| Formula | Space group | Case | Theory | Remark | Result | experiment |
|---|---|---|---|---|---|---|
| LiURuO6 | P-31c | - | r2SCAN+U | - | D_calc 7.17 g/cm3 | - |
| monoclinic (CO2)(Cl2) | C2/m | - | r2SCAN+D4 | - | magnetization M 0.00 μ_B/atom | - |
| triclinic Rb2Fe(SO4)F2 | P-1 | - | r2SCAN+U | - | atomic volume 18.2 Å³/atom | - |
| Sr3FeMoO7 | I4mm | - | r²SCAN | - | largest local moment 3.71 Bohr magnetons; magnetic polarization J 0.03 T; absolute DOS spin polarization at EF 85 %; ferromagnetic stabilization energy relative to the lowest competing magnetic order -180 meV per magnetic atom | - |
| cubic Y2IrCd | Fm-3m | - | PBE | - | atomic volume 22.7 Å³/atom | - |
| monoclinic Ba2(OH)4·3H2O | Pm | - | HSE06 | - | theoretical energy band gap 5.55 eV | - |
| monoclinic KAg2F7 | C2/c | - | r²SCAN | - | D_calc 4.31 g/cm3; energy above the convex hull of competing phases 15 meV/atom; energy of cohesion 2.88 eV atom⁻¹ | - |
| cubic CsTlCl3 | Fm-3m | - | r²SCAN | - | incompressibility 20 GPa | - |
| Cs2PdI6 | I4/mmm | - | r2SCAN+rVV10 | - | magnetization M 0.00 μ_B/atom | - |
| triclinic Na2Zn2W3O12 | P1 | - | r²SCAN | - | heat of formation -2.13 eV atom⁻¹ | - |
| tetragonal Cs2GeI4Br2 | I4/mmm | - | r2SCAN+rVV10 | - | magnetization M 0.00 μ_B/atom | - |
| FeBe3 | P63/mmc | - | r²SCAN | - | largest local moment 1.92 Bohr magnetons; magnetic polarization J 0.61 T; absolute DOS spin polarization at EF 39 %; ferromagnetic stabilization energy relative to the lowest competing magnetic order 39.7 meV per magnetic atom | - |
| tetragonal ScPd4AuGe | P4/mmm | - | r²SCAN | - | D_calc 10.77 g/cm3; energy of cohesion 4.67 eV atom⁻¹; N(EF) 0.19 per eV per atom | - |
| hexagonal V5Si3 | - | - | r²SCAN | - | atomic volume 13.1 Å³/atom | V5Si3 (I4/mcm): volume 13.21 Å³/atom (diffraction) |
| triclinic (S2IF2)(BF4) | P1 | - | r2SCAN+D3 | - | D_calc 2.77 g/cm3 | - |
| monoclinic Gd(OH)3·H2O | P21 | compare: mixture | PBE | - | V_atom (PBE) 9.01 Å³/atom; PBE formation energy -1.632 eV atom⁻¹; largest atom-resolved magnetic moment from GGA-PBE 6.85 Bohr magnetons | - |
| rhombohedral RbLuF4 | R-3m | - | PBEsol | - | D_calc 5.72 g/cm3 | - |
| rhombohedral K3Mn2O8 | R-3m | - | r²SCAN | the magnetic order is undecided | largest local moment 0.42 Bohr magnetons; magnetic polarization J 0.06 T; ferromagnetic stabilization energy relative to the lowest competing magnetic order 3 meV per magnetic atom | - |
| MnAuTe4 | P2/m | - | r²SCAN | - | heat of formation -0.24 eV atom⁻¹ | - |
| triclinic Li4FeN2 | P-1 | - | r²SCAN | - | D_calc 2.45 g/cm3; energy above the convex hull of competing phases 63 meV/atom; energy of cohesion 3.36 eV atom⁻¹ | - |
| monoclinic Ba2CuO2(OH)2 | C2/c | - | r2SCAN+rVV10 | - | magnetization M 0.00 μ_B/atom | - |
| monoclinic MgGaAlH8 | P2 | - | HSE06 | - | theoretical energy band gap 3.62 eV | - |
| tetragonal FeMoCl4 | P-42c | - | r2SCAN+U+rVV10 | - | largest local moment 3.52 Bohr magnetons; magnetic polarization J 0.00 T | - |
| Rb3K5O4 | P-43m | - | HSE06 | - | theoretical min. direct gap 2.90 eV | - |
| Th2N2Te | P-3m1 | - | r²SCAN | - | D_calc 9.35 g/cm3; energy above the convex hull of competing phases 83 meV/atom; energy of cohesion 6.74 eV atom⁻¹ | Th2N2Te ((Na0.25Bi0.75)2O2Cl type, I4/mmm): density 9.44 g/cm³ (X-ray density) |
| monoclinic Rh2PbBi3 | Pm | - | r²SCAN | - | atomic volume 24.7 Å³/atom | - |
| hexagonal WOs5B2 | P-6m2 | - | r²SCAN | - | D_calc 19.33 g/cm3; energy above the convex hull of competing phases 68 meV/atom; energy of cohesion 7.71 eV atom⁻¹; N(EF) 0.63 per eV per atom | - |
| trolleite (Al4(PO4)3(OH)3) | - | - | HSE06 | - | theoretical energy band gap 7.76 eV | - |
| tetragonal CsAlF4 | I41/a | - | r2SCAN+rVV10 | - | atomic volume 19.1 Å³/atom | CsAlF4 (P-62m): volume 16.12 Å³/atom (diffraction) |
| hexagonal WRh3 | P63/mmc | - | r²SCAN | - | D_calc 14.56 g/cm3; energy of cohesion 6.35 eV atom⁻¹; N(EF) 0.77 per eV per atom | - |
| GdIrBi | Pnma | - | r²SCAN | - | D_calc 13.49 g/cm3; energy above the convex hull of competing phases 124 meV/atom; energy of cohesion 5.13 eV atom⁻¹; N(EF) 0.51 per eV per atom | - |
| chalcopyrite MgSiN2 | I-42d | - | r2SCAN, harmonic | - | minimum optical phonon frequency at q = 0 (r2SCAN, imaginary given as negative) 302 cm^-1; frequency of the top phonon branch at Γ at the r2SCAN level, ignoring LO-TO splitting 887 cm^-1; r2SCAN frequency of the softest cell-doubling mode (imaginary shown as negative) 176 cm^-1; largest imaginary phonon frequency (r2SCAN, given as negative, 0 if none) 0 cm^-1; highest phonon frequency calculated with r2SCAN 1014 cm^-1; mean phonon wavenumber at the r²SCAN level 530 cm^-1 | MgSiN2 (wurtzite-derived orthorhombic, Pna21): highest zone-centre phonon 1026 cm⁻¹ (powder, Raman) |